With DFT-PBEsol, we obtain for a neutral C monovacancy (VC) (next to 1 Si) in ordered Sn0.5Si0.5C [P3m1, No. 156] (32-atom simulation cell) a largest displacement of a host atom of 0.097 Å.

Calculations on Se on the Cl site (SeCl) in alpha-BeCl2 [Ibam, No. 72] (substitution level 1/20) with DFT (LDA) yield a total spin moment per cell of 1 μ_B and a largest atomic spin magnetic moment of 0.362 μ_B.

With PET-OMAD-S (machine-learned potential), we obtain for ordered Ta0.5Nb0.5 [Pm-3m, No. 221] an average volume per atom of 17.6 Å³ per atom.

With revPBE, we obtain for the (11-20) surface of B2NP [R3m] (5.8 Å film) an E_vac − E_VBM of 5.38 eV.

Calculations on the (110) surface of PtNiGe2 [Pmc21, No. 26] (film thickness 12.4 Å) with DFT-r2SCAN (remark: doubtful: it includes the strain energy of another functional's geometry) yield a surface energy σ of 1.13 J/m^2.

With PET-OMAD-S (machine-learned potential), we obtain for CdGePAs [R3m, No. 160] a formation energy from the elements of 0.00 eV atom⁻¹.

With rVV10, we obtain for an ultrathin sheet of Sc2Se2Te [R-3m, No. 166] (N = 3 layers) a ⟨d_NN⟩ of 2.725 Å, a thickness excluding van der Waals radii of 25.86 Å and an average spacing between adjacent layers of 9.653 Å.

Calculations on Al8P4SbAs3 [R3m, No. 160] with PW91 yield a computed bandgap of 0.85 eV.

With DFT-PBEsol, we obtain for W on the Ta site (WTa) in Ta2NbGe6 [C222, No. 21] (substitution level 1/8) an electronic DOS in a window of about ±0.4 eV centered on the Fermi energy of 0.345 states/eV per atom.

Calculations on WMoGeSi3 [Amm2, No. 38] with DFT-PBE yield an electronic DOS in a window of about ±0.4 eV centered on the Fermi energy of 0.167 states/eV per atom.

With MACE-MPA-0 (machine-learned potential), we obtain for rutile VO2 [P42/mnm, No. 136] (remark: doubtful: it relaxed to a cell whose proportions differ from the given one's by over 8%) an average volume per atom of 10.3 Å³ per atom. As measured, it has a volume of 9.77 Å³/atom (diffraction).

Calculations on the (010) surface of SnSiO4 [Cmmm] (9.7 Å film) with HSE06@PBE yield an E_vac − E_VBM of 8.28 eV.